DFT results

* HfV$_{2}$O$_{6}$ (C2/m): Slack's formula on r²SCAN+U's elastic constants lattice thermal conductivity at 300 K by Slack's formula 4.3 W/(m K)
* Zr$_{3}$VFe$_{8}$ (R3m), (11$\bar{2}$0) surface plane: r2SCAN surface energy 2.4 J/m2
* MnRhGe$_{4}$ (I4/mcm): r2SCAN bulk modulus 100 GPa
* AgMg$_{2}$InTe$_{4}$ (I$\bar{4}$2m): derived from AMSET without the carriers' screening of phonons (r²SCAN's bands fitted to HSE06's, with spin-orbit coupling), and from the phonons' Boltzmann equation (r²SCAN+rVV10) peak figure of merit with electrons at 600 K for the lattice scaled from 300 K 0.234
* La8Ge5Se (I-4): phonons alone in r²SCAN, at 300 K mean free path of electrons at 300 K in r2SCAN, with any correction for spin-orbit coupling 1.2 nm, phonon-limited resistivity at 300 K in r2SCAN, with any correction for spin-orbit coupling 305.55 μΩ cm
* Zr3CN2 (P-3m1), (10-12) surface: r2SCAN work function 2.5 eV
* GaAlSb2 (P-4m2): HSE06 theoretical least direct gap 1.26 eV
* K$_{2}$Mg$_{2}$Cd$_{15}$ (R$\bar{3}$m): r2SCAN density 6.60 g/cm³, energy above competing phases 41 meV/atom, cohesive energy 1.19 eV/atom, states at Fermi level 0.34 per eV per atom
* gadolinium cuprate (Gd$_{2}$CuO$_{4}$) (I4/mmm): r²SCAN+U theoretical band gap 1.0 eV; vs observed: band gap 1.41 eV (powder, diffuse reflectance)
* Ti$_{3}$Pd$_{4}$ (R$\bar{3}$): r2SCAN bulk modulus 171 GPa
* kesterite Ag₂ZnGeS₄, temperature: 300, mass of: Ag, mass: 24.3: Boltzmann equation in r²SCAN, with Ag's mass set to 24.3 mean lattice thermal conductivity at 300 K by the Boltzmann equation in r2SCAN, with one element's mass changed 1.57 W/(m K), lattice thermal conductivity in its best direction at 300 K by the Boltzmann equation in r2SCAN, with one element's mass changed 1.60 W/(m K), lattice thermal conductivity in its worst direction at 300 K by the Boltzmann equation in r2SCAN, with one element's mass changed 1.52 W/(m K), ratio of the best direction's lattice thermal conductivity to the worst's at 300 K by the Boltzmann equation in r2SCAN, with one element's mass changed 1.05, mean lattice thermal conductivity with one isotope of each element at 300 K by the Boltzmann equation in r2SCAN, with one element's mass changed 1.58 W/(m K), mean width of the phonons, as a share of their frequency, at 300 K by the Boltzmann equation in r2SCAN, with one element's mass changed 6.43 %
* ScRu$_{2}$P$_{2}$ (I4/mmm): G₀W₀@r²SCAN lifetime of electrons at 2 eV by G0W0 6.8 fs, inelastic mean free path of electrons at 2 eV by G0W0 1.6 nm, inelastic mean free path of electrons at 5 eV by G0W0 0.9 nm, lifetime of holes at 2 eV by G0W0 8.6 fs, inelastic mean free path of holes at 2 eV by G0W0 2.9 nm
* Hf$_{4}$ZnN$_{2}$ (P6$_{3}$/mmc): r2SCAN net magnetic moment 0.0 μB/atom
* ScZrPt$_{6}$ (P4/mmm): r2SCAN net magnetic moment 0.0 μB/atom
* Pt$_{2}$ZrSn (Fm$\bar{3}$m): r²SCAN, with independent particles film's extinction coefficient k at 365 nm 2.15, film's refractive index n at 365 nm 3.11
* Bi$_{2}$TiO$_{5}$ (Cmc2$_{1}$), wavelength: 589: HSE06 with independent particles, at 589 nm refractive index at 589 nm, if that lies below the direct gap, on HSE06's bands 2.22, birefringence at 589 nm, if that lies below the direct gap, on HSE06's bands 0.019